{"formula": "ordered Ga₀.₅Al₁.₅O₃", "sg": "No. 146", "case": "uniaxial strain ε = -3% along [0001]", "xc": "PBE0@PBE", "theoretical minimum direct band gap [eV]": 6.994, "lab value": "Ga0.5Al1.5O3 (alloy, R-3c): band gap 7.88 eV (film, XPS energy-loss onset)"}
{"formula": "GaAlAsSb", "sg": "Pmm2", "xc": "PW91", "remark": "doubtful: the gap is so narrow that the bands may be crossed or inverted", "theoretical minimum direct band gap [eV]": 0.180}
{"formula": "Na₂Ga₂S₃Se", "sg": "No. 6", "case": "in the In₂Ga₂S₃Se lattice", "xc": "PBE", "theoretical minimum direct band gap [eV]": 0.299}
{"formula": "BaTiO₃", "sg": "No. 6", "case": "+1.5% (001) biaxial strain, out-of-plane dimension fixed", "xc": "GW (G0W0@PBE)", "theoretical minimum direct band gap [eV]": 3.638, "lab value": "unstrained BaTiO3 (tetragonal, P4mm): smallest direct gap 3.13 eV (single crystal, 298 K, from k^2 extrapolation, optical absorption edge)"}
{"formula": "LiAgP₂S₆", "sg": "No. 5", "case": "-1% biaxial strain parallel to (010)", "xc": "HSE06@PBE", "theoretical minimum direct band gap [eV]": 2.526}
{"formula": "SnSe₂", "case": "isolated sheet", "xc": "revPBE", "theoretical minimum direct band gap [eV]": 1.148}
{"formula": "hexagonal CdTe", "sg": "No. 186", "xc": "PBE+D3(BJ)", "theoretical minimum direct band gap [eV]": 0.749, "lab value": "CdTe (P63mc): band gap 1.47 eV (film, UV-Vis absorption)"}
{"formula": "SrCdS₂O₈", "sg": "No. 38", "case": "in the CaCdS₂O₈ lattice", "xc": "PBE0@PBE", "theoretical minimum direct band gap [eV]": 6.637}
{"formula": "MgGeN₂", "sg": "No. 156", "xc": "r2SCAN", "theoretical minimum direct band gap [eV]": 0.573, "lab value": "MgGeN2 (Pna21): band gap 4.28 eV (film, optical transmittance)"}
{"formula": "CaCl₂", "sg": "No. 225", "case": "+3.38% shear, axes [110] and [001]", "xc": "HSE06@PBE", "theoretical minimum direct band gap [eV]": 6.417, "lab value": "unstrained CaCl2 (Pnnm): band gap 10.5 eV (single crystal, XPS and quantum yield)"}
{"formula": "ordered Ge₀.₁₂₅Si₀.₈₇₅", "sg": "No. 12", "case": "-0.75% biaxial strain parallel to (010)", "xc": "HSE06@PBE", "theoretical minimum direct band gap [eV]": 1.184}
{"formula": "ordered Hf₀.₅Ti₀.₅O₂", "sg": "No. 119", "case": "+2% biaxial strain parallel to (001)", "xc": "WC", "theoretical minimum direct band gap [eV]": 2.434}
{"formula": "Co₃InPbS₂", "sg": "No. 166", "case": "-3% biaxial strain parallel to (0001)", "xc": "PBEsol", "theoretical minimum direct band gap [eV]": 0.411}
{"formula": "TiGeO₄", "sg": "No. 65", "xc": "B3LYP", "theoretical minimum direct band gap [eV]": 3.047}
{"formula": "ZrGe₂SiO₈", "sg": "No. 5", "case": "+1.5% biaxial strain parallel to (001)", "xc": "HSE06@PBE", "theoretical minimum direct band gap [eV]": 6.304}
{"formula": "Al₂NP", "sg": "No. 160", "xc": "HSE06", "theoretical minimum direct band gap [eV]": 0.310}
{"formula": "MgNb₂O₆", "sg": "No. 136", "case": "-1.5% biaxial strain parallel to (001)", "xc": "HSE06@PBE", "theoretical minimum direct band gap [eV]": 4.284, "lab value": "unstrained MgNb2O6 (Pbcn): optical gap 4.2 eV (single crystal, 15 K, optical absorption edge)"}
{"formula": "GaSc₃O₆", "sg": "No. 148", "case": "pressure: 12 GPa", "xc": "HSE06", "theoretical minimum direct band gap [eV]": 6.356}
{"formula": "antiperovskite Ca₃SnO", "sg": "No. 221", "case": "+0.75% biaxial strain parallel to (001)", "xc": "HSE06", "theoretical minimum direct band gap [eV]": 0.372}
{"formula": "defect chalcopyrite HgGa₂Se₄", "case": "-1% biaxial strain parallel to (001)", "xc": "TPSS", "theoretical minimum direct band gap [eV]": 1.126, "lab value": "unstrained HgGa2Se4 (thiogallate, I-4): smallest direct gap 1.95 eV (300 K, optical)"}
{"formula": "ordered Sc₀.₈₇₅Ga₀.₁₂₅N", "sg": "No. 187", "xc": "PBEsol", "theoretical minimum direct band gap [eV]": 1.395}
{"formula": "CsBSe₃", "sg": "No. 14", "case": "ε = -3% along [010], all other strain components zero", "xc": "PBEsol", "theoretical minimum direct band gap [eV]": 1.701}
{"formula": "La₂SSe₂", "sg": "No. 187", "case": "-1.2% biaxial strain parallel to (101̄0)", "xc": "HSE06@PBE", "theoretical minimum direct band gap [eV]": 2.420}
{"formula": "GaAl₂B₃N₆", "sg": "No. 156", "case": "+1.5% shear, axes [112̄0] and [11̄00]", "xc": "AM05", "theoretical minimum direct band gap [eV]": 3.668}
{"formula": "spinel CdIn2Se4", "sg": "Fd-3m", "xc": "HSE06", "remark": "doubtful: the step to a band edge, which was taken from another method's bands, may not hold here", "theoretical minimum direct band gap [eV]": 1.007, "lab value": "CdIn2Se4 (α, P-42m): smallest direct gap 1.64 eV (optical absorption)"}
{"formula": "ordered In₀.₅Al₀.₅N", "sg": "No. 115", "xc": "GW (G0W0@PBE)", "theoretical minimum direct band gap [eV]": 2.024, "lab value": "In0.5Al0.5N (alloy, wurtzite, P63mc): optical gap 2.56 eV (film, sputtered on sapphire, degenerate n-type 10^20-10^21 cm-3, Burstein-Moss shifted)"}
{"formula": "Cs2RbF3", "sg": "I4/mmm", "case": "+1.2% biaxial strain in the (110) plane", "xc": "PBE0@PBE", "theoretical minimum direct band gap [eV]": 8.047}
{"formula": "Be5S4Te", "sg": "I-4m2", "xc": "PBE", "theoretical minimum direct band gap [eV]": 1.864}
{"formula": "KNbO₃", "sg": "No. 38", "case": "+4.5% shear, axes [001] and [010]", "xc": "revPBE", "theoretical minimum direct band gap [eV]": 2.841}
{"formula": "Tl₂SnPbI₆", "sg": "No. 83", "case": "in the Cs₂SnPbI₆ lattice", "xc": "HSEsol", "theoretical minimum direct band gap [eV]": 1.768}
{"formula": "In₃GaAs₂P₂", "sg": "No. 115", "xc": "HSE06", "theoretical minimum direct band gap [eV]": 0.749}
{"formula": "monoclinic Li₂ZrO₃", "case": "-1.5% biaxial strain parallel to (001)", "xc": "HSE06@PBE", "theoretical minimum direct band gap [eV]": 5.822, "lab value": "unstrained Li2ZrO3 (C2/c): smallest direct gap 5.5 eV (powder, UV-vis diffuse reflectance)"}